Q: What does r2SCAN give for chalcostibite copper antimony disulfide (-2.4% uniaxial strain along [010], other dimensions held) (remark: without LO-TO splitting)?
A: The top zone-centre optical mode is 352 cm-1.
As measured, CuSbS2 (orthorhombic chalcostibite, Pnma) has a highest zone-centre phonon of 332 cm⁻¹ (film, Raman spectroscopy).

Task: estimate the PBEsol result for NbAu in Pmma (remark: without LO-TO splitting).
Answer: top zone-centre optical mode 205 cm-1

Task: estimate the r2SCAN result for BaCdB2O5 in C2 (on the lattice of BaMgB2O5) (remark: without LO-TO splitting).
Answer: top zone-centre optical mode 1346 cm-1

Q: What does r2SCAN give for Rb$_{2}$ZnSiTe$_{4}$ in I$\bar{4}$2m (remark: without LO-TO splitting)?
A: The top zone-centre optical mode is 353 cm-1.

Q: What does HSE06 give for LaFeGe$_{3}$ in I4mm (remark: without LO-TO splitting)?
A: The top zone-centre optical mode is 312 cm-1.

Task: estimate the r2SCAN result for Hg$_{4}$MgSeTe$_{4}$ in R3m (remark: without LO-TO splitting).
Answer: top zone-centre optical mode 256 cm-1

Q: What does PBEsol give for ZrZn$_{2}$Sb in I$\bar{4}$m2 (remark: without LO-TO splitting)?
A: The top zone-centre optical mode is 205 cm-1.

Task: estimate the PET-OMat-S (machine-learned potential) result for Pt$_{3}$Ni$_{2}$ in C2/m (remark: without LO-TO splitting).
Answer: top zone-centre optical mode 209 cm-1

Task: estimate the r2SCAN result for stannite Cu2ZnGeS4 in I-42m (-1.5% biaxial strain in the (001) plane) (remark: without LO-TO splitting).
Answer: top zone-centre optical mode 381 cm-1

Task: estimate the rVV10 result for In3GaTe2SeS in Cm (remark: without LO-TO splitting).
Answer: top zone-centre optical mode 260 cm-1

Task: estimate the r2SCAN result for NbRu$_{5}$ in Cmmm (remark: without LO-TO splitting).
Answer: top zone-centre optical mode 236 cm-1

Q: What does CHGNet 0.3.0 (machine-learned potential) give for zeta′-Au$_{5}$Sn (+1.5% uniaxial strain along [0001], other dimensions held) (remark: without LO-TO splitting)?
A: The top zone-centre optical mode is 56 cm-1.